Compound, Symmetry, System, measured, Functional, Remark, Result
ScPt6Cd, P4/mmm, on the lattice of ScPt6Zn, -, r²SCAN, -, ⟨d_NN⟩ 2.766 Å; average distance from the Cd site to its 12 nearest neighbors 2.798 Å
C8H8N18O8, P-1, +2% biaxial strain in the (001) plane, "unstrained C8H8N18O8 (P-1): volume 10.31 Å³/atom (85 K, diffraction)", r2SCAN+D3(BJ), -, V/N 10.2 Å3/atom
HfZrGeO6, P3m1, -, -, r²SCAN, -, V/N 10.2 Å3/atom
C7H10N2O2, P-1, -, -, r2SCAN+D3(BJ), -, longest C–X distance (X = first-shell neighbor) 1.536 Å
Cu2HgGeSeS2Te, Cm, on the lattice of Cu2HgSiSeS2Te, -, HISS+SOC, -, calculated lowest direct bandgap 1.066 eV
BaVAs2O8, C2/m, +1% biaxial strain in the (001) plane, -, GGA-PBEsol, -, net magnetization 0.08 μ_B/atom
chromous sulfide, P63/mmc, -, volume 14.81 Å³/atom (diffraction), HSE, not the ground state, V/N 16.7 Å3/atom
La2Ni2O5, Pbam, -, -, optB88-vdW, -, calculated bandgap 0.00 eV
ordered Zr1.5Ti0.5NbGe2, Amm2, +2.25% shear strain between [001] and [010], -, HSE, -, density of states within about 0.2 eV of the Fermi energy 0.350 states/eV per atom; strain energy per atom 2.805 meV atom⁻¹; shear stress 2.243 GPa
orthorhombic potassium metaniobate, -, +3% shear strain between [001] and [100], -, r2SCAN-L, -, strain energy per atom 2.900 meV atom⁻¹; shear stress 2.510 GPa
La3Pd4Cu4, Immm, -, -, HSE, -, density of states within about 0.4 eV of the Fermi energy 0.362 states/eV per atom
ordered WTe1.25S0.75, Cm, -, -, optB88-vdW, doubtful: it includes the strain energy of another functional's geometry, E_form -0.37 eV per atom
Ti2Au2C, R-3m, -, -, GGA-PBEsol, without LO-TO splitting, ω_max(Γ) 677 cm^-1
C10H4F3NO2S, P21/c, at 2 GPa, -, r2SCAN+D3(BJ), without LO-TO splitting, ω_max(Γ) 3296 cm^-1
C8H14O4, P1, at 1.5 GPa, -, rVV10, -, calculated lowest direct bandgap 5.008 eV
CuAg, P21/m, -, -, r²SCAN, -, density of states within about 0.2 eV of the Fermi energy 0.286 states/eV per atom; average electron speed at the Fermi level 10.56 10⁵ m/s; G_H 24.15 GPa; Young's modulus (Voigt–Reuss–Hill average) 68.08 GPa; ν_H 0.409; longitudinal wave speed c_L in a polycrystal 3.993 km s⁻¹